First-principles data

At the r2SCAN+U level, PdSeO4 [C2/c] shows a magnetic moment of 0.00 μB/atom.
According to DFT (r2SCAN), cubic Sc3GaO [Pm-3m] has a phonon-limited resistivity at 300 K along the best direction in r2SCAN, with any correction for spin-orbit coupling of 32.50 μΩ cm.
According to PET-MAD, anharmonic (SCPH), on a structure that the potential relaxed and DFT didn't, rhombohedral YAl3B4O12 [R32] (temperature: 300) has a lowest static frequency in the superlattice at 300 K by SCPH in a learned potential of 78 cm⁻¹, a static frequency of the softest mode that doubles the cell at 300 K by SCPH in a learned potential of 78 cm⁻¹, a static frequency of the lowest optical mode at Γ, if it's polar, at 300 K by SCPH in a learned potential of 81 cm⁻¹, an anharmonicity σ, with zero-point motion, at 300 K by SCPH in a learned potential of 0.21, a vibrational free energy at 300 K by SCPH in a learned potential of 93.3 meV per atom and a temperature from which it is stable by SCPH in a learned potential of 0.0 K.
According to DFT (r2SCAN), monoclinic Mg5Pd2In4 [P2_1/c] has a redness a* less yellowness b* of -2.2.
At the DFT (r2SCAN) level, monoclinic LiSrMgSiN3 [C2/m] shows a volume of 12.3 Å³/atom.
According to DFT (r2SCAN), MnP-type ZrTe has a bulk modulus of 91 GPa.
According to Boltzmann equation in r2SCAN, tetragonal AgAlTe2 [I-42d] has a share of the lattice thermal conductivity that is tunnelling between modes at 300 K by the Boltzmann equation in r2SCAN of 4.89 %, a ratio of the best direction's lattice thermal conductivity to the worst's at 300 K by the Boltzmann equation in r2SCAN of 1.05, a lattice thermal conductivity in its worst direction at 300 K by the Boltzmann equation in r2SCAN of 1.59 W/(m K), a mean width of the phonons, as a share of their frequency, at 300 K by the Boltzmann equation in r2SCAN of 2.55 % and a mean lattice thermal conductivity in r2SCAN at 300 K of 1.6 W/(m K).
At the DFT (r2SCAN) level, Zr2N [P42/mnm] shows a resistivity at 300 K of a square wire 8 nm wide in r2SCAN, with any correction for spin-orbit coupling of 22.3 μΩ cm, a Drude lifetime of the electrons at 300 K of 11.33 fs, a phonon-limited resistivity at 77 K by Ziman's formula in r2SCAN, with any correction for spin-orbit coupling of 2.68 μΩ cm, a plasma energy in r2SCAN of 3.98 eV, a rise of the phonon-limited resistivity with temperature at 300 K in r2SCAN, with any correction for spin-orbit coupling of 0.420 % per K and a ratio of the highest to the lowest resistivity by direction in r2SCAN, with any correction for spin-orbit coupling of 2.81.
According to r2SCAN+rVV10, cubic ordered ZnSe0.75S0.25 [P-43m] has a bulk modulus of 71 GPa.
According to r2SCAN+U, monoclinic Li3CrV2O6 [C2/m] has a volume of 8.9 Å³/atom.
At the HSE06, on the structure from r2SCAN+rVV10 level, orthorhombic Lu2TiO5 [Cmcm] shows an electronic permittivity in HSE06 of 3.85.
According to DFT (r2SCAN), LaGaTe2 [R-3m] has an electronic permittivity by r2SCAN of 9.93.
At the DFT (r2SCAN) level, hexagonal YbHg2 [P6/mmm] shows a density of 13.08 g/cm³, an energy above competing phases of -10 meV/atom and a cohesive energy of 1.50 eV/atom.
According to PBEsol, with the gap widened to HSE06's, hexagonal ZrCl2 [P6_3/mmc] has an electronic permittivity with the gap widened to HSE06's of 8.2 and a static permittivity with the gap widened to HSE06's of 8.4.
According to r2SCAN+U, with HSE06's ε∞, orthorhombic MnGaGeO5 [Pnnm] has a static dielectric constant of 8.0.
At the DFT (r2SCAN) level, monoclinic Sc8As4S3 [C2/m] shows a volume of 20.1 Å³/atom.
According to phonons at Γ and the response to a field (r2SCAN), monoclinic ordered K0.5Na0.5MgSi2O5F [C2/m] has a static permittivity, as AMSET was given it of 6.2 and a polar phonon's effective energy of 46 meV.
At the DD-r2SCANH with spin-orbit coupling level, SrUO2(SeO3)2 [P-1] shows a calculated band gap of 5.17 eV.
At the r2SCAN+rVV10 level, tetragonal Mo9NiSi6 [I-42m] shows a shear modulus of 118 GPa and a Young's modulus of 308 GPa.
According to DFT (r2SCAN), tetragonal ordered Mg0.5Hg0.25Zn0.25Se [I-42m] has an electronic permittivity by r2SCAN of 5.95.
According to r2SCAN+rVV10, rhombohedral As8S3 [R-3m] has a shear modulus of 19 GPa and a Young's modulus of 48 GPa.
At the isotropic Eliashberg theory in r2SCAN level, monoclinic Nb2NiSi2 [C2/m] (spin-orbit: if heavy) shows a superconducting temperature by isotropic Eliashberg theory in r2SCAN, with any correction for spin-orbit coupling of 0.0 K.
At the optB86b-vdW level, orthorhombic Rb2Se3 [Cmc2_1] shows a magnetic moment of 0.00 μB/atom.
At the rev-vdW-DF2 level, rhombohedral BiScTe3 [R3m] shows a volume of 32.0 Å³/atom.
According to r2SCAN with the gap of HSE06, with independent particles, orthorhombic Cd2ZnS3 [Imm2] has a highest principal refractive index at 1550 nm of 2.32.
According to HSE06 with spin-orbit coupling where it matters, over all directions, spinel ZnGa2O4 [Fd-3m] has an electron effective mass of 0.28 m_e.
At the Meep, on r2SCAN with the gap of HSE06 level, AgReF6 [P42/mcm] shows a wire-grid extinction ratio at 193 nm of 10.6 dB and a wire-grid transmittance at 193 nm of 54 %.
According to Meep, on r2SCAN, tetragonal Ag6ZnIn2 [P4_2/mnm] has a wire-grid extinction ratio at 248 nm of 11.0 dB and a wire-grid transmittance at 248 nm of 36 %.
According to vdW-DF-cx, trigonal Ge2Te3 [P-31m] has a density of 6.13 g/cm³, an energy above competing phases of 48 meV/atom and a states at Fermi level of 0.40 per eV per atom.
According to DFT (r2SCAN), monoclinic Ti6C2O [C2/m] has a formation energy of -1.14 eV/atom.
According to r2SCAN+rVV10, tetragonal SrZnBiH [P4/nmm] has a calculated band gap of 0.00 eV.
As measured, VO(PO4) (Pnma) has a volume of 11.87 Å³/atom (diffraction). According to DFT (r2SCAN), αII-VO(PO4) has a volume of 11.4 Å³/atom.